DFT results

According to r2SCAN, sodium selenoantimonate [I-42m, No. 121] (remark: doubtful: two programs disagree under PBEsol) has a lattice constant c of 11.90 Å.

At the M11-L level, Al$_4$P$_2$AsSb [P3m1, No. 156] shows a hole mass (harmonic mean over directions) of 0.364 m_e.

Experimentally, ScN (Fm-3m) has a volume of 10.94 Å³/atom (diffraction). According to WC, rock-salt ScN [Fm-3m] has a volume of 11 Å³ per atom.

According to AM05, MgLa4Ga [P4/mmm] has a volume of 30 Å³ per atom.

At the EAM (force field) level, B11 TiAg (+1.2% shear strain between [100] and [001]) shows a lowest optical phonon at the zone centre (negative if imaginary) of 83.87 cm⁻¹.

At the r2SCAN level, YSc$_2$InN$_4$ [Pmmm, No. 47] (+2.25% biaxial strain in the (010) plane) shows an energy relative to the unstrained cell of 13.61 meV/atom and a mean in-plane stress, positive in tension of 7.550 GPa.

According to r2SCAN, BaSnS3 [C2/m] has a formation energy of -1.3 eV per atom.

According to PET-MAD-S 1.6 (machine-learned potential), CaYSeS [R3m, No. 160] has a volume of 23 Å³ per atom.

At the PET-OMat-S (machine-learned potential) level, ordered Hg$_{0.25}$Cd$_{0.75}$O [Pmmm, No. 47] (-1.5% uniaxial strain along [010]) shows a lowest optical phonon at the zone centre (negative if imaginary) of 54.84 cm⁻¹.

At the HSE12s level, Mg5Y [Cmmm] shows a volume of 25 Å³ per atom.

According to MACE-MPA-0 (machine-learned potential), InFeB$_2$O$_6$ [R-3, No. 148] (+2% uniaxial strain along [11-20]) (remark: not the ground state; without LO-TO splitting) has a highest zone-center phonon of 1130 cm⁻¹.

According to PBEsol, BaLaPd$_2$As$_2$ [P-3m1, No. 164] has a density of states within about 0.2 eV of the Fermi level of 0.291 states/eV per atom, a Drude plasma energy (mean over directions) of 3.341 eV, a Drude plasma energy (in the basal plane) of 4.066 eV, a resistivity times mean free path, ρλ (mean over directions) of 27.54 10⁻¹⁶ Ω m² and a resistivity times mean free path, ρλ (in the basal plane) of 18.61 10⁻¹⁶ Ω m².